{"compound": "VAg4Cd", "space_group": "Cmc2_1, orthorhombic", "method": "DFT (PBE)", "heat of formation [eV/atom]": 0.27}
{"compound": "Li4SrSe2Br2", "space_group": "P4/mmm, tetragonal", "system": "+0.75% uniaxial deformation along [110]", "method": "DFT (PBE)", "hole eff. mass (directional harmonic avg.) [mₑ]": 0.856, "E(ε) − E(0) [meV/atom]": 0.152, "uniaxial stress σ (positive in tension) [GPa]": 0.292}
{"compound": "purple plague (AuAl2)", "system": "+0.8% uniaxial deformation along [001]", "method": "DFT (PBE)", "remark": "without LO-TO splitting", "top zone-centre optical mode [cm⁻¹]": 253}
{"compound": "Mn2ZnAl", "space_group": "P4/mmm", "system": "+0.75% shear strain between [110] and [001]", "method": "DFT (PBEsol)", "mean density of states in a window of roughly ±0.2 eV centred on E_F [states/eV per atom]": 0.691, "⟨v_F⟩ [10⁵ m/s]": 3.750, "spin polarisation of the electronic states near the Fermi level [%]": -46.38, "largest local magnetic moment (spin contribution) [μ_B]": 2.448, "E(ε) − E(0) [meV/atom]": 0.274, "shear stress component [GPa]": 0.958}
{"compound": "Cu2CdZnO4", "space_group": "P4/mmm, tetragonal", "method": "SevenNet-l3i5 (machine-learned potential)", "VRH shear modulus G [GPa]": 47.65, "Hill-averaged Young's modulus [GPa]": 130.0, "elastic modulus C11 [GPa]": 198.9, "elastic modulus C12 [GPa]": 140.8, "elastic modulus C13 [GPa]": 130.8, "elastic modulus C33 [GPa]": 233.3}
{"compound": "RuPb2TaO6", "space_group": "Fm-3m", "system": "-2% biaxial strain in the (111) plane", "method": "PET-OMat-S (machine-learned potential)", "E(ε) − E(0) [meV/atom]": 7.512, "mean in-plane stress σ_∥ (positive = tensile) [GPa]": -4.688}
{"compound": "TlFeO3", "space_group": "R-3c, rhombohedral", "method": "DFT (PBE)", "mean atomic volume [A^3/atom]": 11.3, "experiment": "TlFeO3 (Pnma): volume = 11.28 Å³/atom (diffraction)"}
{"compound": "Co2MoVP4", "space_group": "P-6m2, hexagonal", "system": "-1.5% uniaxial deformation along [0001]", "method": "MACE-MPA-0 (machine-learned potential)", "E(ε) − E(0) [meV/atom]": 2.363, "uniaxial stress σ (positive in tension) [GPa]": -3.950}